Formula; Space group; Case; lab value; Method; Remark; Result
O3PbZr; P4mm; +2.4% biaxial strain in the (100) plane; -; DFT-PBE; doubtful; hole effective mass (harmonic mean over directions) 0.586 mₑ
Fe6PtNi; P4/mmm; -; -; MACE-MPA-0 (machine-learned potential); -; B0 199 GPa
AgCoO8V3; Cm; -; -; PBE+U; -; maximum local spin moment 2.680 μB
NbP; I4_1md; -; -; MACE-MPA-0+D3(BJ) (machine-learned potential); -; cell volume per atom 15.1 Å3/atom
SSeSn3Te; Cm; -; -; PET-OMAD-S (machine-learned potential); -; B0 35 GPa
MgSnZn2O4; Cm; +3% uniaxial strain along [001]; -; rev-vdW-DF2; -; "lattice parameter a 4.912 Å; b 4.237 Å; length of lattice vector c 10.06 Å; density ρ 5.527 g/cm³; average nearest-neighbour interatomic distance 2.040 Å; min. Sn–1NN distance 2.142 Å"
ordered CsTa0.5Nb0.5O3; Fm-3m; -; -; HSE06@PBE; -; calculated smallest valence-to-conduction band gap at the same k-point 3.269 eV
CuGa; P3m1; -; -; vdW-DF-C09; -; calculated Eg 0.00 eV
Ge2Te5Y2; P-3m1; -; -; DFT (r2SCAN); -; hole effective mass (harmonic mean over directions) 0.857 mₑ
4H-CSi; -; -1.2% biaxial strain in the (0001) plane; unstrained CSi (R3m): volume 10.33 Å³/atom (diffraction); DFT-PBEsol; -; cell volume per atom 10.1 Å3/atom
AgCo; P4/nmm; -; -; DFT-PBE; without LO-TO splitting; ω_max(Γ) 255 cm-1
ordered CdS0.6Se0.4; Cm; -3% biaxial strain in the (001) plane; -; DFT-PBE; -; CBM effective mass 0.09 mₑ